DFT results

CuAu-ordered CuInS2 (P-4m2), As substituting for In, 1 in 8 / HSEsol / calculated max. energy gap near E_F 1.360 eV / calculated HOMO-LUMO gap 1.360 eV [expt.: undoped CuInS2 (I-42d): band gap = 1.5 eV (optical absorption and thermoreflectance)]
Sr2Pd4Zn5 (Fmmm), Mg substituting for Zn (site 3 of 3), 1 in 15 / HISS / density of states N(E) averaged over approximately E_F ± 0.4 eV 0.290 states/eV per atom